TaZr2NbSi4 [Pmmm, orthorhombic] by r2SCAN (remark: doubtful: it includes the strain energy of another functional's geometry) → formation energy per atom -0.39 eV per atom
4H-zinc selenide by PBE → formation energy per atom -0.71 eV per atom; vs measured: ZnSe (α, F-43m): formation enthalpy = -170.5 kJ/mol (298.15 K, third-law evaluation, transpiration vapour pressure)
TaNbC [P3m1] by PBE → formation energy per atom -0.61 eV per atom
Sn2PbSi5 [Cmm2] by PBEsol → formation energy per atom 0.23 eV per atom
Ti3CoNi4Si4 [Pm, monoclinic] by r2SCAN → formation energy per atom -0.71 eV per atom
Cd5BeS3Se3 [P3m1, trigonal] by r2SCAN → formation energy per atom -0.78 eV per atom
magnesium phosphide [P-3m1, trigonal] by r2SCAN → formation energy per atom -0.78 eV per atom; vs measured: Mg3P2 (Ia-3): formation enthalpy = -464.6 kJ/mol (298 K, relative to white phosphorus)
GeBi2SeTe3 [R3m, rhombohedral] by PET-MAD-S 1.6 (machine-learned potential) (remark: doubtful: it includes the strain energy of another functional's geometry) → formation energy per atom -0.22 eV per atom
Pt2CdZn [P4/mmm] by vdW-DF (remark: doubtful: it includes the strain energy of another functional's geometry) → formation energy per atom -0.38 eV per atom
NbCrCN [P3m1, trigonal] by PBE → formation energy per atom -0.45 eV per atom
CoPt2Fe [P4/mmm, tetragonal] by PBE → formation energy per atom -0.19 eV per atom
LaYRu4P4 [C2/m] by PBEsol (remark: doubtful: it includes the strain energy of another functional's geometry) → formation energy per atom -1.07 eV per atom
ScInGaN3 [Cm] by LAK (remark: doubtful: it includes the strain energy of another functional's geometry) → formation energy per atom -0.84 eV per atom
GePdO2 [P4/mmm, tetragonal] by PBE → formation energy per atom -0.34 eV per atom
Ge2SiN4 [Imma, orthorhombic] by PBE (remark: doubtful: it includes the strain energy of another functional's geometry) → formation energy per atom -0.27 eV per atom
Ba2PbSnO6 [P4/mmm, tetragonal] by r2SCAN → formation energy per atom -2.21 eV per atom
CoRh [P-6m2, hexagonal] by LAK (remark: doubtful: it includes the strain energy of another functional's geometry) → formation energy per atom -0.05 eV per atom
Li2MgCd [Fm-3m] by PBE → formation energy per atom -0.18 eV per atom
GeSi3C3Sn [P3m1, trigonal] by PBE → formation energy per atom 0.39 eV per atom
Cr3Ga [Pm-3n] by PBEsol → formation energy per atom -0.08 eV per atom; vs measured: formation enthalpy = -47.2 kJ/mol (powder, 298 K, direct synthesis calorimetry)
ordered Mo5Ge1.5Si1.5 [Fmm2, orthorhombic] by PET-OMat-S (machine-learned potential) → formation energy per atom -0.24 eV per atom
Cs2Mn2Pb2O7 [P-3m1] by PBE+U → formation energy per atom -1.65 eV per atom
Ga2ScN3 [P63mc, hexagonal] by LDA (remark: doubtful: it includes the strain energy of another functional's geometry) → formation energy per atom -1.14 eV per atom
half-Heusler MgAuSn [F-43m, cubic] by SCAN → formation energy per atom -0.66 eV per atom